* 1T-SnSe$_2$, +1.5% uniaxial strain along [11-20]: HSE06 theoretical band gap 0.73 eV; vs experiment: SnSe2 (P-3m1): band gap 1.0 eV (n-type)
* K4SnS4 in P-43m: PBE mean electron mass 0.42 m_e
* paraelectric SbSI, -1.2% uniaxial strain along [010]: rev-vdW-DF2 volume 30.0 Å³/atom; vs experiment: unstrained SbSI (Pnma): volume 29.49 Å³/atom (diffraction)
* Li2TaSbO6 in R3, at 6 GPa: PBE lattice constant a 5.108 Å, lattice constant c 13.68 Å, density 6.649 g/cm³, mean distance to the nearest neighbour 1.956 Å, shortest distance from Sb to its first shell of neighbours 1.966 Å, longest distance from Sb to its first shell of neighbours 2.014 Å
* hexagonal Pd$_8$Ta$_3$Si (palladium tantalum silicide) in P$\bar{6}$m2, No. 187: SevenNet-0 (machine-learned potential) volume 15.7 Å³/atom
* 24R-SiC, +0.8% biaxial strain in the (10-10) plane: MEAM (force field) energy relative to the unstrained cell 1.926 meV/atom, mean in-plane stress, positive in tension 3.693 GPa
* trigonal ordered Zn$_{0.5}$Cd$_{0.5}$Se$_{0.5}$Te$_{0.5}$ in P3m1, No. 156: PBE0@PBE theoretical band gap 1.64 eV
* rhombohedral ordered LiTa$_{0.5}$Nb$_{0.5}$O$_3$ in R$\bar{3}$, No. 148, +1.5% uniaxial strain along [11-20]: PBE volume 10.9 Å³/atom
* Ga4TeSe2S in P3m1: HSE06@PBE theoretical band gap 1.00 eV
* wurtzite SiGe in P63mc: r²SCAN volume 21.4 Å³/atom
* tetragonal intermetallic MnFe$_3$ in P4/mmm, No. 123, +3% biaxial strain in the (100) plane, other dimensions held: PBEsol density of states within about 0.2 eV of the Fermi level 1.001 states/eV per atom, mean Fermi velocity 2.568 10⁵ m/s, spin polarisation near the Fermi level 42.63 %, largest spin moment on one atom 2.418 μB, energy relative to the unstrained cell 28.85 meV/atom, mean in-plane stress, positive in tension 13.17 GPa
* ordered GeS$_{0.5}$Se$_{0.5}$, nanosheet, +2% biaxial strain in its plane: PET-OMat-S (machine-learned potential) (remark: doubtful: it relaxed to a cell whose proportions differ from the given one's by over 8%) energy relative to the unstrained cell 4.452 meV/atom, mean in-plane stress, positive in tension 0.790 N/m
* ErZn in Pm-3m, on the lattice of LaZn: revPBE net moment 1.17 μB/atom
* HgZnSe2 in P3m1, +1% uniaxial strain along [0001]: PBE theoretical band gap 0.00 eV
* tetragonal ordered Ba$_{0.5}$Sr$_{0.5}$TiO$_3$ in P4/mmm, No. 123, +3.6% biaxial strain in the (110) plane, other dimensions held: PBEsol (remark: doubtful) hole mass (harmonic mean over directions) 1.173 m_e
* TaVO5 in Pm, at 6 GPa: r²SCAN theoretical band gap 1.15 eV